{"formula": "Cs2MgH4", "sg": "#62", "xc": "r2SCAN", "mean atomic volume [A^3/atom]": 23.3, "lab value": "volume = 23.59 Å³/atom (diffraction)"}
{"formula": "Be2Fe(PO4)2", "sg": "#81", "xc": "r2SCAN+U", "theoretical density [g cm⁻³]": 3.04, "energy above the lowest-energy combination of other phases [meV atom⁻¹]": 68}
{"formula": "Ca4PrPd2Cd3", "sg": "P4/mmm", "xc": "r2SCAN", "remark": "4f moments left out; the magnetic order is undecided", "largest local moment [μ_B]": 0.18, "saturation magnetisation μ_0M_s [T]": 0.01, "absolute DOS spin polarization at EF [%]": 0.0, "min(E_non-FM) − EFM [meV per magnetic atom]": -2}
{"formula": "cesium lead chloride (CsPbCl3)", "sg": "#74", "xc": "r2SCAN+rVV10", "mean atomic volume [A^3/atom]": 34.8, "lab value": "CsPbCl3 (Pm-3m): volume = 35.22 Å³/atom (diffraction)"}
{"formula": "Ni2ZrSb", "sg": "#194", "xc": "PBE", "ΔEf [eV/atom]": -0.56}
{"formula": "ferric hydroxide (Fe(OH)3)", "sg": "#173", "xc": "r2SCAN", "theoretical density [g cm⁻³]": 3.39, "energy above the lowest-energy combination of other phases [meV atom⁻¹]": 34, "cohesion energy [eV/atom]": 4.13, "lab value": "Fe(OH)3 (monoclinic): density = 3.12 g/cm³ (298 K); Fe(OH)3 (phase not stated): cohesive energy = 2639.8 kJ/mol, or 3.9085 eV per atom (298 K)"}
{"formula": "SrCdAs", "sg": "#12", "xc": "a learned potential, which relaxed it where DFT didn't", "V (MLIP-relaxed) [A^3/atom]": 25.57, "ΔEf (MLIP-only relaxation) [eV/atom]": -0.840, "ML-predicted energy above hull at the ML-relaxed geometry [meV atom⁻¹]": 79}
{"formula": "BaSrS4", "sg": "C2", "xc": "r2SCAN", "computed energy band gap [eV]": 1.84}